Compound & Space group & Theory & Cell volume per atom [Å^3/atom] & observed \\
\hline
orthorhombic barium nickel oxide BaNiO2 & Pmmm & r2SCAN+U & 15.4 & BaNiO2 (Cmcm): volume 15.58 Å³/atom (diffraction) \\
CrAsTe$_{3}$ & No. 166 & r2SCAN+rVV10 & 27.0 & - \\
MnPtP & No. 62 & r²SCAN & 14.7 & - \\
AlAcO3 & Pm-3m & r²SCAN & 11.5 & - \\
Mn$_{3}$FeIr$_{6}$ & No. 51 & r²SCAN & 13.7 & - \\
BeCN$_{2}$ & No. 131 & r²SCAN & 14.1 & - \\
BiSbTeS$_{2}$ & No. 14 & r2SCAN+D4 & 28.7 & - \\
RbBaGdH6 & P-62m & r²SCAN & 15.6 & - \\